First-principles data

Within PET-OMAD-S (machine-learned potential), Hf2Zr4B3C [C2] is found to have a mean atomic volume of 16.3 Å³ per atom.

HgScAu2Si2 [P-6m2] (+3% biaxial strain in the (0001) plane) was studied in PET-OMAD-S (machine-learned potential), where its mean atomic volume equals 18.2 Å³ per atom.

Nb3AuN [Pm-3m, cubic] was studied in MACE-MPA-0 (machine-learned potential), where its mean atomic volume equals 15.4 Å³ per atom.

Within PBEsol, cubic perovskite SrSiO3 is found to have a mean atomic volume of 9.7 Å³ per atom. As measured, SrSiO3 (C2/c) has a volume of 14.92 Å³/atom (293 K, diffraction).

Within r2SCAN, Al2BP3 [P3m1, trigonal] (pressure: 3 GPa) is found to have a mean atomic volume of 17.1 Å³ per atom.

PtTe [R3m, rhombohedral] was studied in TM, where its mean atomic volume equals 22.0 Å³ per atom. When PtTe (P63/mmc) is measured, the volume is 19.93 Å³/atom (diffraction).

CuFeSb [P4/nmm] was studied in HISS, where its mean atomic volume equals 16.6 Å³ per atom.

Li2MgSnTe4 [P2/m, monoclinic] was studied in r2SCAN, where its mean atomic volume equals 26.8 Å³ per atom.

SiSn [P-6m2, hexagonal] (+1% (0001) biaxial strain) was studied in GFN1-xTB (tight binding), where its mean atomic volume equals 27.5 Å³ per atom.

VWGe2Si2 [C2/m, monoclinic] was studied in HSE06, where its mean atomic volume equals 13.7 Å³ per atom.

InTe [Fm-3m] (-3% uniaxial strain along [111]) was studied in CHGNet 0.3.0 (machine-learned potential), where its mean atomic volume equals 31.1 Å³ per atom. Experiment gives unstrained InTe (Fm-3m) a volume of 29.22 Å³/atom (diffraction).

Cd2Zn2SeTe3 [P-4m2] was studied in PBE0, where its mean atomic volume equals 30.3 Å³ per atom.

Within r2SCAN, AgHg2InTe4 [I-42m, tetragonal] is found to have a mean atomic volume of 34.8 Å³ per atom.

Be3ZnS3Se [R3m, rhombohedral] was studied in PET-MAD-S 1.6+D3(BJ) (machine-learned potential), where its mean atomic volume equals 16.1 Å³ per atom.

LaPd5P [P4/mmm, tetragonal] was studied in r2SCAN, where its mean atomic volume equals 17.1 Å³ per atom.

Within BEEF-vdW, NaLiS2 [P-6m2, hexagonal] is found to have a mean atomic volume of 20.7 Å³ per atom.